First-principles data

formula & space group & system & experiment & method & remark & volume per atom [Å^3/atom] \\
\hline
Pd₃S & Cmcm, No. 63 & +3% strain applied along the [100] axis & - & hybrid DFT (HSE06) & - & 15.6 \\
Al₂C₂Hf₃Ta & P-3m1, No. 164 & P-3m1 chemical order, 17% hetero-pairs & - & DFT (r2SCAN) & - & 15.8 \\
ordered In₀.₄Ga₀.₆As₀.₈Sb₀.₂ & R3m, No. 160 & - & - & DFT-PBEsol & - & 26.1 \\
SZn & P6₃mc, No. 186 & +2.25% strain applied along the [1-100] axis & unstrained SZn (16-layer polytype, P63mc): volume = 19.78 Å³/atom (diffraction) & DFT-PBEsol & - & 19.4 \\
ordered Sc₀.₂₅Ga₀.₂₅Al₀.₅N & P1, No. 1 & - & - & DFT (r2SCAN) & - & 11.6 \\
In₅PRu₆ & Immm, No. 71 & - & - & DFT (r2SCAN) & - & 15.8 \\
Hf6NO & R-3 & at 6 GPa & - & DFT (r2SCAN) & - & 16.6 \\
Mn4Co3Pt & P4/mmm & - & - & DFT-PBEsol & - & 12.0 \\
C4N5S3 & P-1 & -2% uniaxial strain along [010] & unstrained C4N5S3 (P-1): volume = 13.91 Å³/atom (293 K, diffraction) & HSE06+D3(BJ) & - & 13.4 \\
RhPdAs & P-62m & +1% uniaxial strain along [0001] & - & DFT-PBEsol & - & 14.6 \\
Ca2Cu2ZnO2S2 & I4/mmm & - & - & hybrid DFT (HSE06) & - & 14.8 \\
ordered TiSe₀.₅S₀.₅ & P-3m1, No. 164 & - & - & DFT-PBEsol & - & 15.4 \\
Hg4Se3Te & R3m & +1% biaxial strain in the (0001) plane & - & DFT-PBEsol & - & 30.7 \\
O₄TaTi & Cmc2₁, No. 36 & - & - & DFT (r2SCAN) & - & 12.4 \\
B₃Mg₂ & C2/m, No. 12 & - & - & DFT-PBEsol & doubtful: the cell's symmetry or starting geometry may have kept it from a lower structure & 13.2 \\
hexagonal GaTe & P63/mmc & at 2 GPa & GaTe (C2/m) at ambient pressure: volume = 29.94 Å³/atom (diffraction) & r2SCAN+D3(BJ) & - & 28.5 \\
C₈H₁₀ClNO & P-1, No. 2 & - & - & rVV10 & - & 9.2 \\
Hf5AlC2 & P-6m2 & - & - & PET-OMAD-S (machine-learned potential) & - & 16.9 \\
A15 SnV₃ & - & - & volume = 15.35 Å³/atom (diffraction) & PET-MAD-S 1.6 (machine-learned potential) & - & 15.0 \\
Pt₅Ta & C2/m, No. 12 & - & - & PET-OMat-S (machine-learned potential) & - & 15.8 \\
Fe₅Mn₂Ni & Imm2, No. 44 & - & - & DFT-PBEsol & - & 10.1 \\
BaCa2Cu2In2 & R-3m & - & - & MACE-MPA-0 (machine-learned potential) & doubtful: it relaxed to a cell whose proportions differ from the given one's by over 8% & 29.2 \\
Cu₂Fe₃ & R-3m, No. 166 & - & - & DFT-PBEsol & not the ground state & 10.7 \\
AlFe₃ & Fm-3m, No. 225 & -2.4% strain applied along the [111] axis & - & HISS & doubtful: the cells may be in different spin or electronic states, so their differences needn't come from the stated change & 13.0 \\
AlCuSTe & Ama2, No. 40 & - & - & DFT-PBEsol & doubtful: it relaxed to a cell whose proportions differ from the given one's by over 8% & 22.2 \\
Bi₆O₈Te & R-3, No. 148 & - & - & DFT-PBEsol & - & 20.0 \\
C₁₆H₆Cl₂N₄ & P2₁/c, No. 14 & - & volume = 11.69 Å³/atom (296 K, diffraction) & HSE06+D3(BJ) & - & 11.4 \\
CuRu₄ & Immm, No. 71 & - & - & PET-OMat-S (machine-learned potential) & - & 13.5 \\
Ag2CO3 & P21/m & -0.75% uniaxial strain along [100] & unstrained Ag2CO3 (P21/m): volume = 12.57 Å³/atom (diffraction) & LAK & - & 13.1 \\
YCd3 & Cmcm & at 2 GPa & YCd3 (Cmcm) at ambient pressure: volume = 23.13 Å³/atom (diffraction) & DFT (LDA) & - & 22.1 \\
Cu3N & Pm-3m & -1.6% biaxial strain in the (110) plane & unstrained Cu3N (Pm-3m): volume = 13.87 Å³/atom (diffraction) & r2SCAN+D3(BJ)-ATM & - & 13.3 \\
chalcopyrite AgAlSe₂ & - & -0.5% biaxial strain parallel to (001) & unstrained AgAlSe2 (I-42d): volume = 23.83 Å³/atom (diffraction) & DFT (r2SCAN) & - & 24.5 \\